Simulation summary

A (100) film of Ni2AuZn (about 8 Å thick (on the ordered crystal's own axes), with Pt for the outermost Au) was studied in r2SCAN meta-GGA (remark: doubtful: the cells may be in different spin or electronic states, so their differences needn't come from the stated change), where its density of states within about 0.2 eV of the Fermi level equals 0.784 states/eV per atom.
Within DFT (PBEsol), In_{Bi} (next to 1 Bi, 6 Ca and 1 Zn) in Bi3 Ca2 Zn2 in P-1 (1/12 substitution) is found to have a substitution energy of 0.58 eV.
aluminum in I4/mmm was studied in DFT-LDA, where its density of states within about 0.4 eV of the Fermi level equals 0.409 states/eV per atom.
The (001) surface of ullmannite-type IrSbSe in P213 (12.4 Å film) was studied in DFT (PBEsol), where its electron affinity equals 4.63 eV.
Cr2HfZrN4 in R3m was studied in MACE-MPA-0 (machine-learned potential), where its formation energy equals -1.07 eV per atom.
Bi4 Sb1 Y5 in I4/m was studied in OFR2 (remark: doubtful: it includes the strain energy of another functional's geometry), where its formation energy equals -1.10 eV per atom.
Experiment gives Pd1 Sc1 (Pm-3m) a formation enthalpy of -179 kJ/mol. Within HSE06 hybrid DFT, Pd1 Sc1 in Cmcm (remark: doubtful: it includes the strain energy of another functional's geometry) is found to have a formation energy of -1.02 eV per atom.
Bi2 F8 Ni1 in C2/m was studied in HSE06 hybrid DFT (remark: not the ground state; doubtful: it includes the strain energy of another functional's geometry), where its formation energy equals -2.33 eV per atom.
Within HSE06 hybrid DFT, neutral Vac_{Ge} (next to 1 C) in C1 Ge2 Sn1 in P-6m2 (32-site supercell) (remark: doubtful: the moment doesn't fit the electron count, so bands are partly filled on this k-mesh) is found to have a theoretical gap between filled and empty levels of 0.000 eV, a net spin moment of the cell of 1 μB and a largest spin moment on one atom of 0.379 μB.
Pd3 Sc4 Zn1 in P4/mmm was studied in r2SCAN meta-GGA, where its density of states within about 0.4 eV of the Fermi level equals 0.652 states/eV per atom.
Fe_{Co} (site 1 of 3) in Co4 Nb1 W1 in P-3m1 (1/24 substitution) was studied in DFT (PBEsol), where its density of states within about 0.4 eV of the Fermi level equals 1.448 states/eV per atom, its spin polarisation near the Fermi level equals -3.31 %, its net spin moment of the cell equals 4.337 μB and its largest spin moment on one atom equals 1.411 μB.
Within r2SCAN meta-GGA, PtCu4 in I4/mmm is found to have a density of states within about 0.2 eV of the Fermi level of 0.311 states/eV per atom.
Within r2SCAN+SOC, Co1 Hf1 Si1 in Pnma is found to have a density of states within about 0.4 eV of the Fermi level of 0.641 states/eV per atom.
Within r2SCAN meta-GGA, neutral W_{Ti} (14-fold site) in Ti3 W1 in Cmcm (32-site supercell) (remark: doubtful: a label or description may not fit the structure that was computed) is found to have a mean outward shift of the defect site's first shell of neighbours of -0.027 Å.
Co substituting for Ru in RuTlF6 in R-3 (1 in 4) was studied in r2SCAN meta-GGA (remark: doubtful), where its substitution energy equals 2.18 eV.
Neutral Vac_{Ir} (site 2 of 3) in Cu1 Ir4 La2 Si3 in P-4m2 (30-site supercell) was studied in r2SCAN meta-GGA, where its mean outward shift of the defect site's first shell of neighbours equals -0.058 Å and its largest shift of a host atom equals 0.126 Å.